* MgB4 (space group Pnma), +1.2% biaxial strain in the (001) plane: DFT-HSE06 average volume per atom 9.0 Å^3/atom; vs expt.: unstrained MgB4 (Pnma): volume 9.04 Å³/atom (diffraction)
* Fe3 Nb2 (space group I4/mmm, no. 139): DFT-PBEsol average volume per atom 13.4 Å^3/atom
* C18H10Cl2 (space group P-1, no. 2): rVV10 (remark: doubtful: the cell isn't fully relaxed) average volume per atom 10.3 Å^3/atom; vs expt.: volume 10.80 Å³/atom (293 K, diffraction)
* As1 Se1 Sm1 (space group P4/nmm, no. 129), -3.6% biaxial strain in (001), no Poisson relaxation: DFT-PBEsol avg. NN distance rNN 2.770 angstrom, shortest Sm–neighbor distance in the first coordination shell 2.806 angstrom, maximum distance from Sm to its first-shell neighbors 3.069 angstrom
* Sc9Al3N2 (space group P-3m1), +1.5% biaxial strain in the (0001) plane: MACE-MPA-0 (machine-learned potential) average volume per atom 19.2 Å^3/atom
* Be2 Cd3 Se4 Te1 (space group R3m, no. 160), under uniaxial strain of +1% in the [0001] direction: DFT-HSE06 average volume per atom 25.3 Å^3/atom
* Ca1 Mg1 Pd2 Si2 (space group P-3m1, no. 164), under uniaxial strain of +0.5% in the [11-20] direction: DFT-r2SCAN average strain perpendicular to the loading direction -0.164 %
* BaVO3 (space group Pm-3m), +1.5% uniaxial strain along [111]: MACE-MPA-0 (machine-learned potential) E_strain 2.193 meV atom⁻¹, longitudinal stress in uniaxial tension (+) or compression (−) 3.600 GPa
* Al1 B3 P4 (space group Amm2, no. 38): PET-OMat-S (machine-learned potential) isotropic shear modulus μ (Hill approximation) 89.04 GPa, VRH Young's modulus 215.1 GPa, isotropic Poisson ratio (VRH) 0.208, calculated Vickers hardness (empirical relation) 13.45 GPa, polycrystalline longitudinal sound velocity 9.427 km/s, S-wave velocity of the polycrystalline material 5.727 km/s
* Cd2 Mg4 S1 Te5 (space group P3m1, no. 156): HSE03+SOC calculated band gap Eg 0.00 eV
* InGa4NAs4 (space group R3m): DFT-HSE06 average volume per atom 21.3 Å^3/atom
* C2 Si1 W1 (space group R3m, no. 160), under uniaxial strain of -0.8% in the [1-100] direction: DFT-r2SCAN c-axis lattice parameter 16.80 angstrom, ρ 8.452 g/cm³, avg. NN distance rNN 1.926 angstrom, shortest Si–neighbor distance in the first coordination shell 1.862 angstrom, maximum distance from Si to its first-shell neighbors 1.957 angstrom, average strain perpendicular to the loading direction 0.187 %
* Ni1 O2 Y1 (space group P4/mmm, no. 123), at the lattice parameters of LaNiO2: AM05+U calculated band gap Eg 0.00 eV
* Ba2MnSe4 (space group Fmmm), -2% uniaxial strain along [100]: DFT-r2SCAN (remark: not the ground state) a-axis lattice constant 6.959 angstrom, lattice parameter b 6.962 angstrom, c-axis lattice parameter 16.31 angstrom, ρ 5.426 g/cm³, avg. NN distance rNN 2.720 angstrom, shortest Mn–neighbor distance in the first coordination shell 2.431 angstrom
* Al1 Co1 Cu1 (space group I4mm, no. 107), under 8 GPa pressure: DFT-r2SCAN mean density of states in a window of roughly ±0.2 eV centred on EF 0.417 states/eV per atom, average Fermi velocity 4.441 10⁵ m/s
* Co1 Mo1 Nb1 (space group Cm, no. 8): DFT-PBEsol calculated band gap Eg 0.00 eV